First-principles data

Fe₆Co in C2/m
functional: PET-OMat-S (machine-learned potential)
remark: without LO-TO splitting
maximum zone-center phonon frequency (no LO-TO splitting): 300 1/cm

La₂PbHfO₆ in R3̄
functional: GGA-PBEsol
lowest zone-center optical phonon frequency (negative if imaginary): 77.32 1/cm
mean electronic dielectric constant ε_∞: 5.234
n_∞ (orientational average): 2.288
birefringence (n_e − n_o): -0.128

2H-tungsten diselenide in P6₃/mmc
functional: HSE
theoretical bandgap: 1.44 eV
experiment: band gap 1.3 eV (2H, time-resolved ARPES)

Pt₄Ni₂Ge₃ in Amm2, under uniaxial strain of +1% in the [001] direction
functional: GGA-PBEsol
lattice parameter a: 3.229 Å
unit-cell edge length b: 11.73 Å
lattice parameter c: 6.786 Å
crystallographic density D_x: 14.41 g/cm3
average nearest-neighbor distance ⟨d_NN⟩: 2.450 Å
shortest Ge nearest-neighbour distance: 2.374 Å

ordered Cd₀.₅Zn₀.₅S₀.₅Se₀.₅ in P3m1, in the unit cell of HgZnSSe
functional: GGA-PBEsol
lowest zone-center optical phonon frequency (negative if imaginary): 45.97 1/cm

MgB2Br8 in P-3m1
functional: PBE+D3(BJ)
lowest zone-center optical phonon frequency (negative if imaginary): -53.04 1/cm
mean electronic dielectric constant ε_∞: 3.602
n_∞ (orientational average): 1.898
birefringence (n_e − n_o): -0.120

Cd₂ZnTe₃ in P3m1, -3.6% biaxial strain parallel to (0001)
functional: GGA-PBE
ε_⊥ (normal to the (0001) plane): 2.605 %

CdAl₂Te₄ in I4̄, pressure: 4 GPa
functional: GGA-PBEsol
reciprocal of the direction-averaged inverse hole effective mass: 0.249 m0

tin monoxide, free-standing 2D crystal, strained +1% along both in-plane axes
functional: DFT-LDA
lowest zone-center optical phonon frequency (negative if imaginary): 96.43 1/cm

Co3Pt3Al2 in Fmmm
functional: r²SCAN
net spin moment: 0.64 μ_B/atom

FeSe in Fm-3m
functional: r2SCAN+rVV10
remark: not the ground state; doubtful
atomic volume: 17.8 Å3/atom
experiment: FeSe (P4/nmm): volume 19.66 Å³/atom (295 K, diffraction)

ordered CrICl₀.₅Br₁.₅, free-standing 2D crystal, strained +1% along both in-plane axes
functional: MACE-MPA-0+D3(BJ) (machine-learned potential)
energy difference ΔE with respect to the unstrained lattice: 1.245 meV/atom
mean in-plane 2D stress (positive = tensile): 0.428 N/m

MgZnHfSnO₆ in R3, under uniaxial strain of +2.4% in the [0001] direction
functional: GGA-PBEsol
energy difference ΔE with respect to the unstrained lattice: 3.858 meV/atom
uniaxial stress (tension positive): 4.794 GPa

BaPbTi2O6 in P4/mmm
functional: DFT-LDA
atomic volume: 12.1 Å3/atom

ZnGe₂O₃ in P4/nmm
functional: rev-vdW-DF2
enthalpy of formation: -1.17 eV atom⁻¹

zinc-blende ZnS in F4̄3m
functional: PW91
theoretical direct gap E_g,dir: 1.995 eV
experiment: band gap 3.67 eV (zinc-blende, 298 K, direct, optical absorption)

cesium selenide in P6₃/mmc, pressure: 0.5 GPa
functional: GGA-PBE
lowest zone-center optical phonon frequency (negative if imaginary): 20.27 1/cm

BaAl2TiO6 in R32
functional: SevenNet-0+D3(BJ) (machine-learned potential)
remark: without LO-TO splitting
maximum zone-center phonon frequency (no LO-TO splitting): 825 1/cm

CsPb₂Br₅ in I4/mcm
functional: HSE06@PBE
theoretical direct gap E_g,dir: 4.118 eV

ordered Sn₀.₅Si₀.₅O₂ in F4̄3m
functional: GGA-PBE
atomic volume: 22.9 Å3/atom

ZrSi₃O₈ in Fmm2, -1.5% biaxial strain parallel to (100)
functional: GLLB-SC
remark: doubtful
reciprocal of the direction-averaged inverse hole effective mass: 2.672 m0

AlB2-type lutetium diboride
functional: GGA-PBE
remark: without LO-TO splitting
maximum zone-center phonon frequency (no LO-TO splitting): 699 1/cm

PbAl₂TiO₆ in I4̄2m
functional: GGA-PBEsol
remark: doubtful
reciprocal of the direction-averaged inverse hole effective mass: 0.783 m0

GaAl2B2As5 in Imm2, -3% uniaxial strain along [100]
functional: r²SCAN
distance from arsenic to the furthest atom in its first coordination sphere: 2.401 Å
average Poisson strain: 0.547 %

ordered SrZr₀.₅Hf₀.₅O₃ in P4/mbm
functional: PW91
remark: doubtful: it includes the strain energy of another functional's geometry
relative energy E_rel (reference: I4/m ordering): -0.034 meV/atom

elpasolite CLYC in Fm3̄m, under uniaxial strain of -1.6% in the [001] direction
functional: GGA-PBE
crystallographic density D_x: 3.202 g/cm3
average nearest-neighbor distance ⟨d_NN⟩: 2.844 Å
shortest Cl nearest-neighbour distance: 2.581 Å
distance from chlorine to the furthest atom in its first coordination sphere: 2.694 Å
average Poisson strain: 0.639 %
experiment: unstrained Cs2LiYCl6 (Fm-3m): density 3.31 g/cm³

MgZnO2 in P3m1, +2% biaxial strain in the (0001) plane
functional: GGA-PBEsol
lattice parameter a: 3.328 Å
lattice parameter c: 15.03 Å
crystallographic density D_x: 4.202 g/cm3
average nearest-neighbor distance ⟨d_NN⟩: 1.987 Å
shortest O nearest-neighbour distance: 1.977 Å
distance from oxygen to the furthest atom in its first coordination sphere: 2.012 Å

FeNiP in Pm
functional: GGA-PBE
net spin moment: 0.37 μ_B/atom

Zn2STe in P-4m2, -1.5% biaxial strain in the (110) plane
functional: PET-OMAD-S (machine-learned potential)
lowest zone-center optical phonon frequency (negative if imaginary): 65.25 1/cm

TiTaMo2 in P4/mmm
functional: PET-OMat-S (machine-learned potential)
lowest zone-center optical phonon frequency (negative if imaginary): 110.9 1/cm

bcc iron
functional: GGA-PBE
mean density of states in a window of roughly ±0.2 eV centred on E_F: 0.966 states/eV per atom
mean magnitude of the group velocity on the Fermi surface: 3.995 10⁵ m/s
spin polarization P close to the Fermi level: 46.24 %
G_VRH: 83.95 GPa
isotropic Young's modulus in the Voigt–Reuss–Hill (VRH) scheme: 220.5 GPa
stiffness matrix element C11: 286.2 GPa
experiment: shear modulus 84 GPa (α, bcc), Young's modulus 210 GPa (α, 293 K), C11 243.1 GPa (bcc)

RuCoSi4 in P4/mmm
functional: PET-OMat-S (machine-learned potential)
stiffness matrix element C44: 72.77 GPa